Computed values

formula	symmetry	case	method	remark	result	observed
barium titanate	Pm-3m	on the lattice of BaTaO3	DFT (PBEsol)	-	shear modulus (Hill average) 92.25 GPa; Young's modulus (Hill average) 222.3 GPa; elastic constant C11 221.7 GPa; elastic constant C12 77.53 GPa; elastic constant C44 108.8 GPa	unstrained BaTiO3 (cubic, Pm-3m): Young's modulus = 120 GPa (ceramic, above Tc), C11 = 214 GPa, C12 = 140 GPa, C44 = 119 GPa; unstrained BaTiO3 (tetragonal, P4mm): shear modulus = 67 GPa (polycrystal, 293 K)
Zr2TiCo3Cu6	Cmcm	-	hybrid DFT (HSE06)	doubtful: it includes the strain energy of another functional's geometry	energy relative to the Fmmm order -1.428 meV/atom	-
octachloronaphthalene	P21/c	-	r2SCAN+D3(BJ)-ATM	-	volume 18 Å³/atom	volume = 17.53 Å³/atom (100 K, diffraction)
BaCdAsF	P4/nmm	-	PET-MAD-S 1.6 (machine-learned potential)	-	formation energy -2.1 eV/atom	-
RePtS4	C2/m	-	rev-vdW-DF2	-	volume 18 Å³/atom	-
Hf4TiW	Amm2	-	r2SCAN+rVV10	-	density of states within about 0.2 eV of the Fermi level 1.088 states/eV per atom	-
Cu2HgSnS2Se2	C2	-	hybrid DFT (HSE06)	-	computed smallest direct gap 0.539 eV	-
AlFeCo2	Fm-3m	-	PBEsol+DMFT	-	largest lasting moment of a d shell in the paramagnet 2.546 μB; largest instantaneous moment of a d shell 2.762 μB	-
PdFe5Pt2	Imm2	-	HISS	-	net magnetic moment 2.1 μB/atom	-
Ga2NiCo	P4/mmm	P4/mmm order with 33% unlike pairs	hybrid DFT (HSE06)	doubtful: the cells may be in different spin or electronic states, so their differences needn't come from the stated change	density of states within about 0.4 eV of the Fermi level 0.221 states/eV per atom	-
Cs2InH5	P4/mmm	-	hybrid DFT (HSE06)	-	mean electron effective mass 0.42 m_e	-
RhMo	Amm2	-	hybrid DFT (HSE06)	-	computed band gap 0.0 eV	RhMo (phase not stated): band gap = 0 eV (a metal, no gap)
C7H16F3NO3S	P-1	at 1 GPa	rVV10	doubtful: the cell isn't fully relaxed	volume 9 Å³/atom	C7H16F3NO3S (P-1) at ambient pressure: volume = 10.01 Å³/atom (173 K, diffraction)
wurtzite CdS	P63mc	+2% biaxial strain in the (10-10) plane	MACE-MPA-0 (machine-learned potential)	-	volume 27 Å³/atom	unstrained CdS (P63mc): volume = 25.12 Å³/atom (diffraction)
CoFe9Mn2	P-6m2	-3% uniaxial strain along [0001]	DFT (PBEsol)	-	volume 10 Å³/atom	-
C2H6Zn	P21/c	-	r2SCAN+D3(BJ)	-	computed band gap 4.7 eV	-